* Ga3Al3As3Bi2Sb in Cm, (010) surface, 19.2 Å film: LAK CBM depth below vacuum 3.74 eV
* 2H-SiC in P63mc, (11-20) surface, 4.6 Å film, hydrogen-capped: r²SCAN E_surf with the bulk solid and H2 molecules as reference states 0.015 J/m^2
* tetragonal WO3 in P4/ncc, (100) surface, 10.5 Å film: GGA-PBEsol CBM depth below vacuum 7.18 eV [observed: WO3 (P21/c): electron affinity = 6.4 eV]
* Si6C5Ge in P1: GGA-PBEsol lattice parameter a 3.135 Å, b-axis length 6.482 Å, c-axis length 7.246 Å
* Pb3Se2Te in C2/c, (010) surface, 13.2 Å film: AM05 CBM depth below vacuum 3.82 eV
* GeSi3 in Cm, P replacing Si (P_Si) (site 4 of 6), 8.33% P: GGA-PBE lattice parameter a 14.43 Å, b-axis length 3.908 Å, c-axis length 6.778 Å, avg. dopant–NN distance (4 neighbors) 2.406 Å, volume change per atom -0.643 %
* MoW2(0 0 1) surface in I4/mmm, 4.7 Å film: GGA-PBE electron work function 3.44 eV
* fluorite-type cobalt disilicide(1 1 0) surface, 11.3 Å film: PW91 (remark: doubtful: it includes the strain energy of another functional's geometry) surface formation energy 1.65 J/m^2
* ZrTiO4 in P4/nbm: GGA-PBE theoretical density 5.250 g/cm³, mean nearest-neighbor separation 1.932 Å, lattice parameter a 5.116 Å, c-axis length 4.908 Å, average distance from Ti to its 4 nearest neighbors 1.877 Å [observed: ZrTiO4 (orthorhombic, Pbcn): density = 5.15 g/cm³ (theoretical density from unit cell)]
* alpha-tellurium(IV) oxide(0 0 1) surface, 9.3 Å film: GGA-PBEsol surface formation energy 0.61 J/m^2
* monoclinic indium(II) selenide, nanosheet, 1 layer: HSE06@PBE CBM depth below vacuum 3.46 eV [observed: InSe (layered, R3m): electron affinity = 4.45 eV (few layers)]
* Ag8SO3 in F-43m: GGA-PBEsol enthalpy of formation 0.00 eV atom⁻¹
* GaInSSe in Cm, nanosheet, 1 layer: PET-OMAD-S+D3(BJ) (machine-learned potential) cleaving energy 0.46 J/m^2
* In3P2As in Pmm2, neutral In-on-As antisite defect (In_As), 24-atom cell, from the pure elements: GGA-PBEsol formation energy 2.14 eV
* Zn3CdO4(11-20) surface in P3m1, 8.4 Å film: PBEsol+D3 ionization potential (IP) 5.66 eV
* o-hafnium dioxide in Pca2_1, neutral Li interstitial defect (Li_i), 24-atom cell, Hf-rich: LDA (remark: doubtful: it includes the strain energy of another functional's geometry) formation energy 1.49 eV